Simulation summary

According to LAK, the barium titanium tin oxide Ba$_{3}$Ti$_{2}$SnO$_{9}$ (Cmm2) (remark: doubtful) has a hole mass (harmonic mean over directions) of 1.211 m_e.
At the EAM (force field) level, C15 ZrMo$_{2}$ (Fd-3m) (uniaxial strain ε = +1.6% along [110]) shows a volume of 18.2 Å³ per atom. When unstrained ZrMo2 (Fd-3m) is measured, the volume is 18.15 Å³/atom (diffraction).
According to DFT (PBEsol), In2GaAlP4 (R3m) has an electron effective mass of 0.10 electron masses.
According to DFT-LDA, a sheet of CdI$_{2}$ (cadmium iodide) has an electron effective mass of 0.42 electron masses.